{"formula": "LiTi3P4", "sg": "#166", "xc": "PBEsol with the coupling to phonons", "γ [mJ/(mol K²)]": 13.70}
{"formula": "HgIn", "sg": "#164", "xc": "r²SCAN+rVV10", "atomic volume [Å³/atom]": 25.0, "measured": "HgIn (R-3m): volume 24.12 Å³/atom (diffraction)"}
{"formula": "YScRu2Rh2", "sg": "#44", "xc": "r²SCAN", "atomic volume [Å³/atom]": 17.0}
{"formula": "CsTl(NO3)2", "sg": "#187", "xc": "r²SCAN", "ε_∞": 2.51, "lowest zone-centre optical mode frequency [cm-1]": -54, "ω_max(Γ) with LO–TO splitting [cm-1]": 1447}